DFT results

1. La3PSeS (C2): hybrid DFT (HSE06) volume 26.9 Å³/atom
2. Pb2GeSi7 (Imm2): rev-vdW-DF2 volume 24.2 Å³/atom
3. PbSnGe4S2Te4 (Cm), +3% (001) biaxial strain: hybrid DFT (HSE06) volume 28.3 Å³/atom
4. Al2InSc2N5 (C2/m): DFT (r2SCAN) volume 10.5 Å³/atom
5. PbMg2GeN4 (Pmn21): PET-OMat-S (machine-learned potential) volume 13.7 Å³/atom
6. In5P4As (Imm2): DFT-PBEsol volume 25.9 Å³/atom
7. Sc3Y2N5 (R3m): DFT (r2SCAN) volume 15.9 Å³/atom
8. NaBZrO4 (I-4): DFT (r2SCAN) volume 13.7 Å³/atom
9. Au3Ni (P63/mmc): PET-OMat-S (machine-learned potential) volume 16.2 Å³/atom
10. orthorhombic SiS2, -3% uniaxial deformation along [100]: PBEsol+D3(BJ) (remark: doubtful: it relaxed to a cell whose proportions differ from the given one's by over 8%) volume 22.0 Å³/atom; vs experimental value: unstrained SiS2 (Ibam): volume = 24.96 Å³/atom (diffraction)
11. PtZr2 (Immm): hybrid DFT (HSE06) volume 19.8 Å³/atom
12. AlSb (P42/mnm): PET-MAD-S 1.6 (machine-learned potential) volume 30.9 Å³/atom; vs experimental value: AlSb (F-43m): volume = 28.86 Å³/atom (diffraction)
13. SnO2 (P42/nmc): DFT-PBEsol volume 11.4 Å³/atom; vs experimental value: SnO2 (P42/mnm): volume = 11.91 Å³/atom (diffraction)
14. CaS2 (Immm): DFT (LDA) volume 21.6 Å³/atom
15. Ga5N3O3 (Pmm2): vdW-DF-cx volume 12.5 Å³/atom
16. PbBaSe3 (C2/m): DFT-PBEsol volume 32.1 Å³/atom